First-principles data

Q: What does MACE-MPA-0 (machine-learned potential) give for NaTe2O6 (Fd-3m) (remark: without LO-TO splitting)?
A: The highest zone-center phonon is 516 cm⁻¹.

Experiment gives unstrained SiC (3C (zinc blende), F-43m) a highest zone-centre phonon of 797.5 cm⁻¹ (292 K, FTIR reflectance).
Q: What does DFT (PBEsol) give for 3C-carborundum (F-43m) (+3% (001) biaxial strain, out-of-plane dimension fixed) (remark: without LO-TO splitting)?
A: The highest zone-center phonon is 738 cm⁻¹.